Simulation summary

| compound | space group | case | theory | remark | result | experimental value |
|---|---|---|---|---|---|---|
| delafossite CuLaO2 | R-3m | under biaxial strain of +2.4% in the (0001) plane, other dimensions fixed | r2SCAN+D3(BJ)-ATM+SOC | - | energy relative to the unstrained cell 14.42 meV/atom; mean in-plane stress, positive in tension 5.091 GPa | - |
| rhombohedral S2Te | R-3m | under biaxial strain of -3% in the (0001) plane, other dimensions fixed | r2SCAN+D3(BJ) | - | lowest optical phonon at the zone centre (negative if imaginary) 76.85 cm⁻¹ | - |
| trigonal HfSSe | P3m1 | - | r2SCAN+D3(BJ) | - | lowest optical phonon at the zone centre (negative if imaginary) 11.14 cm⁻¹ | - |
| Ag2ZnPbS4 | I-4 | -1.5% biaxial strain in the (001) plane | r2SCAN50 | - | calculated smallest direct gap 3.058 eV | - |
| CuRh3Al4 | Im-3m | - | r2SCAN-L | - | formation energy -0.8 eV/atom | - |
| tetragonal Cu2Hf5Rh4Zr | I4/mmm | - | r2SCAN meta-GGA | - | density 12.31 g/cm³; mean distance to the nearest neighbour 2.808 Å; lattice constant a 4.624 Å; lattice constant c 19.20 Å; mean distance from Hf to its 8 nearest neighbours 2.810 Å; mean distance from Zr to its 8 nearest neighbours 2.824 Å | - |
| zinc-blende CdS | F-43m | +0.75% uniaxial strain parallel to [111] | QSGW | - | calculated smallest direct gap 2.615 eV | unstrained CdS (sphalerite, F-43m): band gap 2.42 eV (298 K) |
| matlockite-type BrFPb | - | lattice parameters set to PbFCl values | RS-DDH | - | calculated band gap 3.9 eV | - |
| MnFe7 | Fm-3m | on the lattice of MnNi7 | TM | - | density of states within about 0.2 eV of the Fermi level 1.149 states/eV per atom; spin polarisation near the Fermi level 16.28 %; largest spin moment on one atom 1.129 μB | - |
| C3GeSi6 | R3m | - | PET-OMat-S (machine-learned potential) | - | lowest optical phonon at the zone centre (negative if imaginary) 92.72 cm⁻¹ | - |
| Sr4Zn | I4/m | - | r2SCAN meta-GGA | - | lattice constant a 10.48 Å; lattice constant c 4.066 Å; density 3.092 g/cm³; mean distance to the nearest neighbour 3.407 Å | - |
| cubic CrGa | P2_13 | - | HSE06 hybrid DFT | not the ground state; doubtful | volume 13 Å³/atom | CrGa (R-3m): volume 13.78 Å³/atom (diffraction) |
| tetragonal BaPtZr | P4/nmm | - | mBEEF | - | volume 29 Å³/atom | - |
| monoclinic MoTa4Ti | C2/m | -0.75% uniaxial strain parallel to [100] | PET-OMat-S (machine-learned potential) | - | energy relative to the unstrained cell 0.454 meV/atom; uniaxial stress, positive in tension -1.093 GPa | - |
| orthorhombic AgI2Rb3 | Immm | - | HSE03 | doubtful | mean electron effective mass 0.66 m_e | - |
| rhombohedral Eu4SeTe3 | R-3m | - | r2SCAN meta-GGA | doubtful: the average over energy may be far from the value at the Fermi level itself, and can even change the other way | density of states within about 0.2 eV of the Fermi level 1.386 states/eV per atom | - |
| tetragonal Al2GeSe | I-42d | - | r2SCAN meta-GGA | - | volume 24 Å³/atom | - |
| tetragonal IrRh3 | I4/mmm | - | WC | - | calculated band gap 0.0 eV | - |
| ScNaSe2 | R3m | - | MACE-MPA-0 (machine-learned potential) | - | formation energy -1.5 eV/atom | - |
| RbScTe2 | P63/mmc | +0.8% biaxial strain in the (0001) plane | r2SCAN meta-GGA | - | lowest optical phonon at the zone centre (negative if imaginary) 31.68 cm⁻¹; mean electronic relative permittivity 6.826; long-wavelength refractive index (mean over directions) 2.613 | - |
| rhombohedral As2Cs2HgNa2 | R-3m | - | PET-MAD-S 1.6 (machine-learned potential) | - | formation energy -0.5 eV/atom | - |
| monoclinic La6SSb3Se2 | C2/m | - | DFT-LDA | - | density of states within about 0.4 eV of the Fermi level 0.475 states/eV per atom | - |
| orthorhombic HfNi5 | Cmmm | ε_biax = +3% in the (100) plane | HISS | - | calculated band gap 0.0 eV | - |
| orthorhombic C3Ir2NPt2Sr4 | Fmmm | - | SG4 | - | volume 19 Å³/atom | - |